With PET-MAD-S 1.6 (machine-learned potential), we obtain for trigonal intermetallic Ag$_9$InSnBi [P3m1] (under biaxial strain of -1% in the (0001) plane) an atomic volume of 19 Å³/atom.
With PET-OMAD-S (machine-learned potential), we obtain for trigonal ordered Ga$_{0.875}$Al$_{0.125}$Sb [P3m1] a heat of formation of -0.1 eV atom⁻¹.
With DFT (PBE), we obtain for orthorhombic strontium hafnate [Amm2] (remark: doubtful) an electron band mass of 0.53 m_e.
With PBE+D4, we obtain for epsilon-gallium telluride a calculated smallest valence-to-conduction band gap at the same k-point of 0.446 eV. When GaTe (P63/mmc) is measured, the smallest direct gap is 1.45 eV (film, optical transmission).